DFT results

AuCOCl [Cmcm]; HSE06; calculated direct band gap 3.80 eV
monoclinic HfO2 [P2_1/c]; r2SCAN; calculated density 10.10 g/cm^3; ΔE vs. competing phases -389 meV per atom; atomization energy per atom 7.82 eV atom⁻¹; vs experiment: density = 10.3 g/cm³ (monoclinic, powder), cohesive energy = 7.81 eV per atom (monoclinic, atomization enthalpy at 298 K, thermochemical cycle)
monoclinic K2CaSnO4 [P2/m]; G0W0@r2SCAN, before the exciton; calculated QP gap E_g (G₀W₀, no e–h interaction) 4.37 eV
cubic perovskite CsMnCl3; PBEsol; frontier d-electron bandwidth W 2.19 eV; largest hopping integral in the frontier d bands 0.302 eV; on-site energy spread within the frontier d manifold 0.62 eV
orthorhombic Tl2Ba2O5 [Pnma]; r2SCAN; cell volume per atom 18.4 A^3/atom; vs experiment: volume = 18.17 Å³/atom (diffraction)
rhombohedral La2CuFeO6 [R-3]; HSE06; calculated band gap 1.51 eV
hexagonal ThAuIn [P6_3mc]; r2SCAN; calculated direct band gap 0.46 eV
monoclinic Li2Al2SeS3 [Pc]; HSE06; calculated direct band gap 5.02 eV
tetragonal CdTe [P4_2/mnm]; r2SCAN+rVV10; magnetic moment 0.00 μB/atom
monoclinic KSbS3 [C2/c]; r2SCAN+rVV10; magnetic moment 0.00 μB/atom
hexagonal Li10Si2As [P-6m2]; PBE; calculated density 1.50 g/cm^3; ΔE vs. competing phases 61 meV per atom; atomization energy per atom 2.50 eV atom⁻¹; DOS at E_F 0.14 per eV per atom
tetragonal MgGa2Te4 [I-4]; r2SCAN; magnetic moment 0.00 μB/atom